Simulation summary

r2SCAN+U predicts that the strontium tantalum molybdenum oxide Sr2TaMoO6 (#14) has a shear modulus of 83.5 GPa, a Young's modulus of 215 GPa, a Poisson ratio of 0.29, a density of 6.93 g/cm³, a hydrostatic bulk modulus of 171 GPa and a universal anisotropy index of 0.23.

DFT (r2SCAN) predicts that intermetallic TiNiRhIn (#119) has a shear modulus of 57.7 GPa, a Young's modulus of 156 GPa, a Poisson ratio of 0.35, a density of 9.10 g/cm³, a hydrostatic bulk modulus of 177 GPa and a universal anisotropy index of 1.9.

DFT (r2SCAN) predicts that barium zirconium oxide (#140) has a shear modulus of 97.7 GPa, a Young's modulus of 244 GPa, a Poisson ratio of 0.25, a density of 6.18 g/cm³, a hydrostatic bulk modulus of 160 GPa and a universal anisotropy index of 0.07. Experiment gives BaZrO3 (Pm-3m) a Young's modulus of 240.5 GPa (polycrystal, 96% dense, 298 K) and a Poisson's ratio of 0.31. Experiment gives BaZrO3 (cubic perovskite, Pm-3m) a shear modulus of 103 GPa. Experiment gives BaZrO3 (cubic, Pm-3m) a density of 6.26 g/cm³ (theoretical (X-ray) density).

r2SCAN+rVV10 gives C4H22Cl3NdO10 (P-1) a shear modulus of 11.2 GPa, a Young's modulus of 29.8 GPa, a Poisson ratio of 0.32, a density of 2.16 g/cm³, a hydrostatic bulk modulus of 26.9 GPa and a universal anisotropy index of 0.80.

DFT (r2SCAN) gives the magnesium zinc nitride Mg2ZnN2 (#12) a shear modulus of 45.5 GPa, a Young's modulus of 119 GPa, a Poisson ratio of 0.30, a density of 3.56 g/cm³, a hydrostatic bulk modulus of 93.6 GPa and a universal anisotropy index of 1.3.

r2SCAN+rVV10 gives intermetallic Ba8Pt3Cu (#166) a shear modulus of 6.2 GPa, a Young's modulus of 16.2 GPa, a Poisson ratio of 0.31, a density of 5.37 g/cm³, a hydrostatic bulk modulus of 13.5 GPa and a universal anisotropy index of 1.5.

DFT (r2SCAN) predicts that intermetallic Y2PtGa (#11) has a shear modulus of 26.6 GPa, a Young's modulus of 72.2 GPa, a Poisson ratio of 0.36, a density of 8.01 g/cm³, a hydrostatic bulk modulus of 82.3 GPa and a universal anisotropy index of 2.6.

DFT (r2SCAN) gives the copper gallium silicide Cu8Ga2Si (#12) a shear modulus of 49.9 GPa, a Young's modulus of 135 GPa, a Poisson ratio of 0.35, a density of 8.46 g/cm³, a hydrostatic bulk modulus of 150 GPa and a universal anisotropy index of 2.1.